DFT results

| compound | space group | system | method | remark | conduction band minimum below the vacuum level [eV] | measured |
|---|---|---|---|---|---|---|
| half-Heusler ScNiSb(110) surface | - | film thickness 10.7 Å | r²SCAN | - | 3.82 | - |
| NaBeAs(11-20) surface | P6_3/mmc, hexagonal | film thickness 3.8 Å | r²SCAN | - | 2.26 | - |
| beta-CsCl(001) surface | - | film thickness 6.9 Å | LDA | - | 1.36 | - |
| ordered In0.5Al0.5Sb0.5As0.5(11-20) surface | P3m1, trigonal | film thickness 6.6 Å | PBEsol0 | - | 3.92 | - |
| HfSSe | P2/m, monoclinic | two-dimensional crystal, 2 layers thick | r2SCAN+D3(BJ) | - | 5.15 | - |
| VReSe2S2 | - | sheet | PBE | doubtful | 4.29 | - |
| hexagonal MoTe2 | - | two-dimensional crystal, 1 layer thick | rVV10 | - | 3.98 | MoTe2 (P63/mmc): electron affinity = 4.14 eV (film, 5.6 nm, UPS valence edge combined with the Tauc gap) |
| ilmenite-type ZnTiO3(0001) surface | - | film thickness 18.8 Å | PBE | - | 3.27 | - |
| ScSbSeTe2 | R3m, rhombohedral | two-dimensional crystal, 3 layers thick | r2SCAN+D3(BJ) | doubtful | 4.04 | - |
| wurtzite MgTe(10-10) surface | - | film thickness 4.0 Å | LDA | - | 3.17 | - |
| WZ InP(10-10) surface | - | film thickness 10.8 Å | r2SCAN+SOC | - | 3.99 | InP (zincblende, F-43m): electron affinity = 4.35 eV (300 K) |
| ordered AlP0.5As0.5(11-20) surface | R3m, rhombohedral | film thickness 7.9 Å | PBE | - | 4.34 | - |